First-principles data

At the r²SCAN+D3(BJ)-ATM level, Br6CdInRb (space group P312, No. 149) (remark: without LO-TO splitting) shows an ω_max(Γ) of 188 1/cm. At the hybrid DFT (HSE06) level, HfO8Si2Ti (space group C222, No. 21) (-0.75% uniaxial strain along [010]) shows a calculated direct band gap of 4.050 eV. At the hybrid DFT (HSE06) level, AlAuCdS3 (space group Cm, No. 8) shows a lowest zone-centre optic mode frequency (negative when imaginary) of -28.70 1/cm. At the PBE0-1/3 level, AgLi4NBr2 (space group R-3m) shows a lowest zone-centre optic mode frequency (negative when imaginary) of 51.89 1/cm. At the DFT (r2SCAN) level, CaMg3Se4 (space group Cm) shows an average high-frequency dielectric constant of 4.140 and a n∞ (orientational average) of 2.035. At the DFT (LDA) level, Ga2SiTe (space group I-42d, No. 122) shows a formation energy of -0.11 eV atom⁻¹. At the DFT (PBEsol) level, CuLaP (space group I41md, No. 109) shows a lowest zone-centre optic mode frequency (negative when imaginary) of 107.7 1/cm, an ab-plane electron-phonon resistivity at 300 K of 60.30 μΩ cm, a ρph(300 K) along c of 72.24 μΩ cm, a dimensionless electron–phonon coupling λel-ph of 0.466 and a mean free path of electrons at 300 K of 3.525 nm. According to DFT (PBEsol), NbSbP2O10 (space group P4mm) (-1.6% biaxial strain in the (001) plane) has a lowest zone-centre optic mode frequency (negative when imaginary) of -116.7 1/cm, an average high-frequency dielectric constant of 4.013, a n∞ (orientational average) of 2.003 and an optical birefringence (extraordinary minus ordinary) of 0.010. According to DFT (r2SCAN), MgAu5As (space group P4/mmm) has an atomic volume of 18.6 Å^3/atom. According to hybrid DFT (HSE06), ClLaLiN (space group R3m, No. 160) (remark: doubtful) has an orientationally averaged effective hole mass (harmonic average) of 1.229 mₑ. According to SCAN+rVV10, Al5As4In2Sb3 (space group R3m, No. 160) (remark: doubtful: it includes the strain energy of another functional's geometry) has a formation energy of -0.32 eV atom⁻¹. According to BLYP, Al2GaN3 (space group P4/nmm, No. 129) (+2.4% biaxial strain in the (110) plane) has a ΔE vs. the undeformed cell of 8.844 meV atom⁻¹ and a mean in-plane stress σ∥ (positive = tensile) of 6.293 GPa. At the DFT (PBEsol) level, Ta2NbSb (space group Ama2) shows a bulk elastic modulus of 197 GPa. According to PET-MAD-S 1.6 (machine-learned potential), ScLa2Zn3 (space group P4/mmm) has a C44 of 30.85 GPa, a Poisson's ratio νH in the Hill approximation of 0.314, a longitudinal acoustic velocity (polycrystalline average) of 3.661 km/s, a vt (polycrystal) of 1.907 km/s and an elastic Debye temperature θD of 222.4 K. Experimentally, OZn (P63mc) has a band gap of 3.4 eV (298 K). At the DD-RSH-CAM level, rock-salt OZn shows a calculated band gap Eg of 3.57 eV. At the PET-OMat-S (machine-learned potential) level, MgSiTe4Tl2 (space group I-42m, No. 121) shows a bulk elastic modulus of 20 GPa. In experiments on Ge (Fd-3m) at ambient pressure, the volume is 22.63 Å³/atom (diffraction). According to GFN1-xTB (tight binding), Ge (at 1 GPa) has an atomic volume of 24.1 Å^3/atom. When unstrained MgO6Ta2 (P42/mnm) is measured, the volume is 11.38 Å³/atom (diffraction). According to PET-OMat-S+D3(BJ) (machine-learned potential), trirutile-type MgO6Ta2 (-3% biaxial strain in the (001) plane) has an atomic volume of 11.1 Å^3/atom. At the DFT (PBEsol) level, BiLaRb2Te4 (space group P2/m, No. 10) shows an orientationally averaged effective hole mass (harmonic average) of 0.546 mₑ, a Voigt–Reuss–Hill shear modulus of 14.43 GPa, a Young's modulus E in the Hill approximation of 36.74 GPa, a Poisson's ratio νH in the Hill approximation of 0.273 and a longitudinal acoustic velocity (polycrystalline average) of 2.895 km/s. In the lab, HgTe (F-43m) shows a volume of 33.50 Å³/atom (diffraction). According to DFT (LDA), HgTe (space group F-43m, No. 216) has an atomic volume of 33.2 Å^3/atom. According to DFT (PBEsol), CoN (space group F-43m) (-1.5% uniaxial strain along [110]) has a lowest zone-centre optic mode frequency (negative when imaginary) of 636.2 1/cm. At the PET-MAD-S 1.6 (machine-learned potential) level, HgSiSr (space group P63/mmc, No. 194) (+1.6% uniaxial strain along [0001]) shows an atomic volume of 26.3 Å^3/atom. Experiment gives HfO4Ti (orthorhombic, Pbcn) an optical gap of 3.42 eV (film, annealed, indirect allowed transition, XPS Hf:Ti 0.38:0.62, optical absorption). According to DD-PBE0+SOC, HfO4Ti (space group I41md, No. 109) has a calculated band gap Eg of 4.11 eV. At the hybrid DFT (HSE06) level, 2H-BaNiO3 (space group P63/mmc, No. 194) (-3% uniaxial strain along [0001]) shows a calculated band gap Eg of 3.30 eV. At the DFT (r2SCAN) level, Sc2SrSnO6 (space group R3) (remark: without LO-TO splitting) shows an ω_max(Γ) of 682 1/cm. At the PET-OMat-S (machine-learned potential) level, AlIn5N3P3 (space group P3m1, No. 156) (+3.6% shear strain between [0001] and [1-100]) shows a ΔE vs. the undeformed cell of 2.443 meV atom⁻¹ and a shear stress of 1.103 GPa. According to hybrid DFT (HSE06), As5Au3In2 (space group R3m, No. 160) (on the lattice of In2Au3Sb5) has a DOS near EF (about ±0.2 eV) of 0.565 states/eV per atom. At the DFT (r2SCAN) level, GaHf3In2Ir3Mg3 (space group Imm2, No. 44) shows a largest normal-mode wavenumber at the simulation cell's Brillouin-zone center of 322.3 1/cm and an E_mix (ref. MgHfIrIn and MgHfIrGa, both F-43m) of 2.468 meV atom⁻¹. According to PET-OMat-S (machine-learned potential), Pt2VW (space group C2/m, No. 12) has an atomic volume of 15.0 Å^3/atom. At the HSE12s level, Ni2Si2Sr (space group I4/mmm, No. 139) (remark: without LO-TO splitting) shows an ω_max(Γ) of 347 1/cm. According to SevenNet-0 (machine-learned potential), CrNi2 (space group Cmcm, No. 63) has an atomic volume of 11.0 Å^3/atom. At the DFT (PBEsol) level, As2B4PSb (space group Pmm2, No. 25) (remark: doubtful) shows an average high-frequency dielectric constant of 10.41, an average κL at 300 K of 207.7 W m⁻¹ K⁻¹, an average lattice thermal conductivity of the isotopically pure crystal at 300 K of 240.8 W m⁻¹ K⁻¹ and a n∞ (orientational average) of 3.226.